First-principles data

PBEsol predicts that α-germanium monoselenide (remark: doubtful: it includes the strain energy of another functional's geometry) has an E_form of -0.23 eV atom⁻¹. Experiment gives it a formation enthalpy of -50.3 kJ/mol, or -0.261 eV/atom (298.15 K, fluorine combustion calorimetry).

PBEsol predicts that a neutral silicon antisite on the manganese site in CaMnSi in P4/nmm (24-atom simulation cell) has an average outward relaxation of the first-neighbor shell around the defect of 0.159 angstrom and a largest displacement magnitude among host-lattice atoms of 0.185 angstrom.

LDA gives Hf3SSe4Te in P3m1 a D(E) averaged from about 0.4 eV below to about 0.4 eV above EF of 0.163 states/eV per atom.

LDA gives an arsenic atom occupying a germanium lattice site in GeSi5 in P-3m1 (substituted fraction x = 1/8) (remark: doubtful: it includes the strain energy of another functional's geometry) an energy of substitution of 0.41 eV.

PBEsol predicts that the (001) surface of Ta in Pm-3n (5.9 Å film) has an average distance from each atom to its closest neighbor of 2.602 angstrom, a film thickness measured between the outermost atomic centers of 5.068 angstrom and a shortest interatomic distance of 2.534 angstrom.

r²SCAN predicts that neutral interstitial carbon in Ag3Zn in P6_3/mmc (24-atom simulation cell) (remark: doubtful) has a D(E) averaged from about 0.4 eV below to about 0.4 eV above EF of 0.264 states/eV per atom.

PBE predicts that the (11-20) Fe2SeTe surface in P-6m2 (3.9-Å-thick slab) (remark: doubtful: it includes the strain energy of another functional's geometry) has an E_surf of 0.55 J/m2.

PBEsol predicts that a neutral Al vacancy in Pt5AlP in P4/mmm (28-atom cell) (remark: doubtful) has a D(E) averaged from about 0.4 eV below to about 0.4 eV above EF of 0.349 states/eV per atom.

PBE predicts that HfO6PbSrTi in I-4 has a max. Γ phonon freq. (computed cell) of 784.6 cm^-1.

PBEsol predicts that the (1 0 0) ClFeO3Sr2 surface in P4/nmm (3.9-Å-thick slab) (remark: not the ground state) has an EA of 3.88 eV.

MACE-MPA-0 (machine-learned potential) predicts that CaMg2O6W in P2_1/c has an isotropic aggregate VS of 3.578 km s⁻¹ and a Debye temperature from elastic wave velocities of 517.8 K.

PBEsol predicts that AlMgSi4 in P2/m has a density ρ of 2.498 g/cm^3, an average distance from each atom to its closest neighbor of 2.496 angstrom, an average distance from Mg to its 8 nearest neighbors of 2.803 angstrom and an average distance from Al to its 8 nearest neighbors of 2.787 angstrom.

PBE predicts that the (11-20) NiSeTe surface in P3m1 (9.3-Å-thick slab) has a workfunction of 4.76 eV.

SevenNet-l3i5 (machine-learned potential) predicts that the (11-20) face of lithium niobite (LiNbO2) (7.2-Å-thick slab) has an E_surf of 1.92 J/m2.

MACE-MPA-0 (machine-learned potential) gives gadolinium(III) chloride in P6_3/m a V/N of 25.4 Å³/atom. In the lab, GdCl3 (P63/m) shows a volume of 24.09 Å³/atom (diffraction).

PBE+D3(BJ) predicts that Bi4Sb2Te9 in C2/m has a lattice constant a of 20.29 angstrom, a b of 4.347 angstrom, a unit-cell parameter c of 14.21 angstrom, a density ρ of 7.486 g/cm^3, an average distance from each atom to its closest neighbor of 3.065 angstrom and an angle β between the conventional lattice vectors a and c of 127.9 degrees.